Simulation summary

K<sub>2</sub>PdF<sub>4</sub> (space group #139) by MACE-MPA-0 (machine-learned potential) -> C<sub>44</sub> 14.46 GPa, Hill-averaged Poisson ratio 0.328, longitudinal sound speed in the polycrystalline material 4.188 km s⁻¹, polycrystalline shear wave velocity 2.118 km s⁻¹, Θ<sub>D</sub> (elastic) 270.5 K
Ga5InN4As2 (space group P3m1) by DFT-HSE06 -> theoretical band-gap energy 0.00 eV
Pb<sub>2</sub>SnTiO<sub>6</sub> (space group #99) by PBE+U -> theoretical band-gap energy 1.92 eV
HfCo<sub>2</sub> (space group #227) by DFT-r2SCAN -> density of states N(E) averaged over approximately E<sub>F</sub> ± 0.2 eV 0.477 states/eV per atom, spin polarization near E<sub>F</sub> -0.02 %, largest local magnetic moment (spin contribution) 1.287 μ_B
Cr<sub>2</sub>As (space group #129), -2% biaxial strain in the (001) plane by DFT (LDA) -> strain along the (001) plane normal 1.207 %
SrAl2PbO6 (space group P4/mmm), at 3 GPa by DFT-PBE -> density of states N(E) averaged over approximately E<sub>F</sub> ± 0.2 eV 0.528 states/eV per atom
In (space group Cmce) by revPBE -> cell volume per atom 31.2 Å³/atom; vs experimental value: In (I4/mmm): volume 26.02 Å³/atom (diffraction)
Ba2TiSnO6 (space group P4/mmm), -0.8% biaxial strain in the (100) plane by PET-OMat-S (machine-learned potential) -> energy difference ΔE with respect to the unstrained lattice 1.657 meV atom⁻¹, average in-plane normal stress (+ tensile, − compressive) -2.422 GPa
Fe<sub>12</sub>Pt<sub>3</sub>Pd (space group #139) by AM05 (remark: doubtful: it includes the strain energy of another functional's geometry) -> formation energy from the elements -0.01 eV atom⁻¹
MgCdHgS3 (space group P3m1) by DFT-PBEsol -> C<sub>13</sub> 42.18 GPa, C<sub>33</sub> 91.31 GPa, C<sub>44</sub> 14.83 GPa, Hill-averaged Poisson ratio 0.370, longitudinal sound speed in the polycrystalline material 4.082 km s⁻¹, polycrystalline shear wave velocity 1.855 km s⁻¹
CaSnO2 (space group R3m) by r2SCAN+rVV10 -> theoretical min. direct gap 2.604 eV
AgCu<sub>2</sub>Ga (space group #123) by MACE-MPA-0 (machine-learned potential) (remark: doubtful: it relaxed to a cell whose proportions differ from the given one's by over 8%) -> frequency of the lowest Γ-point optical mode (negative values denote imaginary frequencies) 110.3 cm-1
ordered Ta<sub>0.5</sub>Nb<sub>0.5</sub>Mo (space group #10) by DFT-r2SCAN -> density of states N(E) averaged over approximately E<sub>F</sub> ± 0.2 eV 0.628 states/eV per atom, average v<sub>F</sub> 6.491 10⁵ m/s
BaPbSn<sub>2</sub>O<sub>6</sub> (space group #123) by LAK -> theoretical band-gap energy 2.27 eV
ordered Si<sub>0.5</sub>Ge<sub>0.5</sub>O<sub>2</sub> (space group #65) by DFT-PBE -> cell volume per atom 8.9 Å³/atom
GeS2 (space group P42/nmc), -4.5% biaxial strain in the (001) plane by PBE+D3(BJ) -> mean clamped-ion dielectric constant 6.200, static refractive index n(0) averaged over directions 2.490; vs experimental value: unstrained GeS2 (amorphous): refractive index 2.2 (at 589 nm)
rocksalt MgO by DFT-PBEsol -> volumetric mass density 3.571 g/cm^3, average nearest-neighbor distance ⟨d<sub>NN</sub>⟩ 2.108 Å, lattice constant a 4.216 Å, shortest interatomic distance involving Mg 2.108 Å; vs experimental value: density 3.58 g/cm³ (periclase, 298 K), a = 4.21 Å (rock-salt, 298 K)
ordered In<sub>0.75</sub>Ga<sub>0.25</sub>P (space group #65) by PET-MAD-S 1.6 (machine-learned potential) -> frequency of the lowest Γ-point optical mode (negative values denote imaginary frequencies) -49.75 cm-1
ordered AlAs<sub>0.5</sub>Sb<sub>0.5</sub> (space group #156) by DFT (LDA) -> hole eff. mass (directional harmonic avg.) 0.240 mₑ, Voigt–Reuss–Hill shear modulus 35.43 GPa, Young's modulus E in the Hill approximation 89.59 GPa, C<sub>11</sub> 115.1 GPa, C<sub>12</sub> 41.65 GPa
SrAlSn (space group #194), on the lattice of SrGaSn by MACE-MPA-0 (machine-learned potential) -> frequency of the lowest Γ-point optical mode (negative values denote imaginary frequencies) 41.46 cm-1
ordered In<sub>0.5</sub>Ga<sub>0.5</sub>Sb (space group #46) by PET-OMAD-S+D3(BJ) (machine-learned potential) -> longitudinal sound speed in the polycrystalline material 3.709 km s⁻¹, polycrystalline shear wave velocity 1.987 km s⁻¹, Θ<sub>D</sub> (elastic) 211.8 K
wurtzite GaN (space group P63mc), at 10 GPa by SevenNet-0 (machine-learned potential) (remark: without LO-TO splitting) -> highest-frequency Γ mode without LO–TO splitting 660 cm-1; vs experimental value: GaN (P63mc) at ambient pressure: highest zone-centre phonon 692 cm⁻¹ (300 K, inelastic x-ray scattering)
Gd<sub>2</sub>AlGe<sub>2</sub> (space group #15) by PBE+U -> lattice constant a 10.19 Å, lattice parameter b 5.724 Å, lattice parameter c 7.819 Å, angle β between the conventional lattice vectors a and c 104.8 degrees; vs experimental value: a = 10.126, b = 5.684, c = 7.768 Å (on the paper's own axes)
ordered VNiSn<sub>0.25</sub>Si<sub>0.75</sub> (space group #215), -1.6% uniaxial strain along [111] by MACE-MPA-0 (machine-learned potential) -> cell volume per atom 14.4 Å³/atom
GaIn<sub>2</sub>N<sub>3</sub> (space group #156) by DFT-PBEsol -> formation energy from the elements -0.13 eV atom⁻¹
Ba2SrTi3O9 (space group Pm), +2.4% biaxial strain in the (001) plane, other dimensions held by r2SCAN+rVV10 -> electron effective mass 0.85 mₑ
InAl2N3 (space group Cc), +1.5% biaxial strain in the (010) plane by DFT-PBEsol -> electron effective mass 0.22 mₑ
LiCuIn<sub>2</sub>Se<sub>4</sub> (space group #82), -1.2% biaxial strain in the (001) plane by PET-OMAD-S (machine-learned potential) -> cell volume per atom 24.6 Å³/atom
TaZrN2 (space group P3m1), at 4.5 GPa by optB88-vdW -> cell volume per atom 13.9 Å³/atom
LiFeNb<sub>2</sub>O<sub>6</sub> (space group #25), at 8 GPa by DFT (LDA) -> net spin moment 0.32 Bohr magnetons per atom
ordered Cd<sub>0.5</sub>Zn<sub>0.5</sub>S<sub>0.75</sub>Se<sub>0.25</sub> (space group #156), +1.5% uniaxial strain along [0001] by DFT-PBEsol -> cell volume per atom 22.9 Å³/atom
face-centered cubic Al by EAM (force field) -> Voigt–Reuss–Hill shear modulus 29.43 GPa, Young's modulus E in the Hill approximation 78.43 GPa, C<sub>11</sub> 112.7 GPa, C<sub>12</sub> 60.74 GPa, C<sub>44</sub> 32.00 GPa; vs experimental value: shear modulus 26 GPa (fcc), Young's modulus 70 GPa (fcc), C11 108.2 GPa (single crystal, 293 K, isothermal), C12 61.3 GPa (cubic, single crystal, 298 K), C44 28.34 GPa (single crystal, 298 K)